{"compound": "Ga2Te5", "space_group": "I4/m", "method": "HSE06@PBE", "computed minimum direct energy gap [eV]": 1.577, "expt.": "Ga2Te5 (I4/m): smallest direct gap 1.36 eV (film, optical absorption corrected for scattering)"}
{"compound": "Al3Ru3Ti2", "space_group": "P-4m2", "method": "PBE", "cell volume per atom [A^3/atom]": 14.6}
{"compound": "zinc-blende Si0.5Ge0.5", "method": "TPSS", "cell volume per atom [A^3/atom]": 21.9}
{"compound": "ordered Mg0.4Cd0.2Zn0.4O", "space_group": "R3m", "system": "under biaxial strain of +2.25% in the (10-10) plane, other dimensions fixed", "method": "LDA", "harmonic mean of the directional hole effective masses [mₑ]": 0.494, "strain energy [meV/atom]": 11.44, "mean in-plane stress σ_∥ (positive = tensile) [GPa]": 6.316}
{"compound": "AlB7N8", "space_group": "Pmm2", "method": "HSE03", "computed band-gap energy [eV]": 3.88}
{"compound": "ordered Ba0.5Sr0.5TiO3", "space_group": "Fm-3m", "method": "PBEsol", "minimum optical phonon frequency ω_min at the Γ point (imaginary modes negative) [cm^-1]": -131.5}
{"compound": "Al3Ni", "space_group": "R-3m", "method": "PBE", "electronic DOS in a window of about ±0.2 eV centered on the Fermi energy [states/eV per atom]": 0.318, "Fermi velocity averaged over the Fermi surface [10⁵ m/s]": 6.608}
{"compound": "ordered Ga0.5Al0.5As0.5Sb0.5", "space_group": "R3m", "method": "PBE", "cell volume per atom [A^3/atom]": 26.7}
{"compound": "NbTiSr2O6", "space_group": "Fm-3m", "method": "PBE", "remark": "doubtful: it includes the strain energy of another functional's geometry", "ΔH_f [eV/atom]": -3.22}
{"compound": "NiCuLiO2", "space_group": "Pnma", "method": "PBE+U", "cell volume per atom [A^3/atom]": 10.5}
{"compound": "klockmannite CuSe", "space_group": "P63/mmc", "system": "+1.5% biaxial strain in the (0001) plane", "method": "PBEsol", "electronic DOS in a window of about ±0.4 eV centered on the Fermi energy [states/eV per atom]": 0.368}
{"compound": "c-BN", "method": "HSE06", "computed minimum direct energy gap [eV]": 10.61, "expt.": "BN (hexagonal layered, P63/mmc): smallest direct gap 6.36 eV (film, 300 K, photocurrent excitation spectroscopy)"}
{"compound": "MoW2NbSi8", "space_group": "P2/m", "system": "biaxial ε_∥ = +0.75%, (010) plane", "method": "PET-MAD-S 1.6 (machine-learned potential)", "cell volume per atom [A^3/atom]": 13.7}
{"compound": "TiPbCaSrO6", "space_group": "I-4", "system": "biaxial ε_∥ = -1.5%, (001) plane", "method": "HSE06", "computed minimum direct energy gap [eV]": 3.211}
{"compound": "C15 Zn2Zr", "method": "PBE", "electronic DOS in a window of about ±0.2 eV centered on the Fermi energy [states/eV per atom]": 1.271}
{"compound": "ordered Al2Hf0.5Ti0.5O5", "space_group": "Amm2", "system": "biaxial ε_∥ = -2.4%, (001) plane", "method": "LAK", "harmonic mean of the directional hole effective masses [mₑ]": 0.999}
{"compound": "Ni7Eu2LuC2", "space_group": "P6_3/mmc", "method": "PBE+U", "largest local magnetic moment (spin contribution) [μB]": 6.740}
{"compound": "ordered W0.5Mo0.5Se1.5Te0.5", "space_group": "P3m1", "method": "LDA (VWN)", "computed minimum direct energy gap [eV]": 1.257}
{"compound": "AlBAs2", "space_group": "R3m", "system": "+1.5% strain applied along the [0001] axis", "method": "LDA", "cell volume per atom [A^3/atom]": 18.0}
{"compound": "Ga2In4Sb3As3", "space_group": "P-4m2", "system": "+3% strain along [110], no Poisson relaxation", "method": "PBE", "strain energy [meV/atom]": 5.234, "uniaxial stress (+ tensile, − compressive) [GPa]": 1.871}
{"compound": "GaGe2SbSe5", "space_group": "P3m1", "method": "rev-vdW-DF2", "density [g/cm^3]": 5.737, "average nearest-neighbour interatomic distance [Å]": 2.736, "lattice parameter along the a axis [Å]": 3.937, "lattice constant c [Å]": 15.78, "average distance from the Se site to its first coordination shell [Å]": 2.800}
{"compound": "ordered Cd0.5Zn0.5Te", "space_group": "Pmm2", "system": "under biaxial strain of +1.5% in the (001) plane, other dimensions fixed", "method": "PBE", "harmonic mean of the directional hole effective masses [mₑ]": 0.141, "strain energy [meV/atom]": 3.316, "mean in-plane stress σ_∥ (positive = tensile) [GPa]": 1.190}
{"compound": "TaWMoS6", "space_group": "P3m1", "system": "-0.75% biaxial strain in the (0001) plane", "method": "r²SCAN+D3(BJ)", "lattice parameter along the a axis [Å]": 3.198, "lattice constant c [Å]": 18.36, "density [g/cm^3]": 6.668, "average nearest-neighbour interatomic distance [Å]": 2.417, "smallest first-neighbour distance of tungsten [Å]": 2.409, "distance from tungsten to the furthest atom in its first coordination sphere [Å]": 2.410}
{"compound": "Ni2SbAsO6", "space_group": "Cmcm", "method": "PBE+U", "lattice parameter along the a axis [Å]": 7.908, "b-axis lattice constant [Å]": 12.38, "lattice constant c [Å]": 5.362}